DFT results

formula	symmetry	case	observed	theory	result
RbNi2GeO3(AsO4)	R-3	-	-	r2SCAN+U+rVV10	magnetic moment 0.00 μ_B/atom
In2SnO5	#62	-	-	hybrid DFT (HSE06)	theoretical bandgap 2.51 eV
BiBeSiBO6	#29	substitutional aluminum impurity at the beryllium site (Al_Be)	-	the study of a defect in HSE06 (with r2SCAN+rVV10's lattice and size correction)	HSE06 donor transition level of the dopant below the conduction-band minimum 0.74 eV; defect acceptor ionization energy EA − EV calculated with HSE06 4.87 eV; HSE06-calculated depth ΔE of the deepest defect level from the closer of Ec and Ev 0.74 eV
Sc3PdAl2	#227	-	-	DFT (r2SCAN)	ΔHf -0.63 eV/atom
TlHfF7	#4	(0 0 1) facet	-	DFT (r2SCAN)	ionisation energy 10.77 eV
V16Cd8C11	#166	-	-	DFT (PBEsol)	K0 164 GPa
Li5Mn11O24	#12	-	-	r2SCAN+U	ρ_calc 4.11 g/cm³; formation energy ΔEcp relative to the most competing phases 34 meV atom⁻¹
NbSe2	#190	(0001) facet	NbSe2 (P63/mmc): work function 5.9 eV	r2SCAN+rVV10	WF 5.62 eV